Simulation summary

| Formula | Symmetry | Theory | Remark | V/N [Å3/atom] | measured |
|---|---|---|---|---|---|
| Sc₂AlP₃ | #21 | r2SCAN | - | 24.2 | - |
| InGaAl2N4 | C2/m | PET-OMat-S (machine-learned potential) | - | 9.9 | - |
| Mg₃Te₂Se | #71 | HSE12 | - | 24.1 | - |
| La₂CoPdGe₂N₂ | #115 | r2SCAN | - | 16.7 | - |
| Ga4Al2PSb3As2 | P1 | PET-OMat-S (machine-learned potential) | - | 26.3 | - |
| NbCoGe | #62 | r2SCAN+rVV10+SOC | - | 13.8 | - |
| V6CrOs3Ru2 | Immm | r2SCAN+rVV10 | - | 13.1 | - |
| YBiS | P4/nmm | PBEsol | - | 24.7 | - |
| CuAuO₂ | #194 | PBEsol | doubtful | 11.6 | - |
| Nb₂Au | #69 | PET-OMat-S (machine-learned potential) | - | 17.9 | - |
| SrAuN | #129 | SevenNet-0 (machine-learned potential) | - | 19.4 | - |
| BiSb₃Se₈ | #1 | PET-MAD-S 1.6+D3(BJ) (machine-learned potential) | - | 28.4 | - |
| Sc₄Ni₃In | #12 | HSE06 | - | 17.4 | - |
| Nb5Tl | Cmmm | HSE06 | - | 18.4 | - |
| RbCl₂F | #123 | PBEsol | - | 26.5 | - |
| Ti2Ni2Zn3 | R-3m | r2SCAN | - | 13.8 | - |
| Fe₅Pt₂PdNi₂ | #47 | PBEsol | - | 12.4 | - |
| Mo2As3 | P-6m2 | PBEsol | - | 17.4 | - |
| BaSrPt₂Al₃ | #8 | HSE06 | - | 23.2 | - |
| BaPb₃Mg₂F₁₂ | #38 | SevenNet-0 (machine-learned potential) | - | 14.7 | - |
| In₂Al₂BAs₄P | #8 | r2SCAN | - | 22.2 | - |
| Ba₁₂Al₂Zn | #87 | PET-OMAD-S (machine-learned potential) | - | 47.6 | - |
| Sn₃GeSSe₇ | #8 | rVV10 | - | 25.7 | - |
| ZnMoO₄ | #15 | rVV10 | - | 12.3 | ZnMoO4 (P-1): volume 14.27 Å³/atom (diffraction) |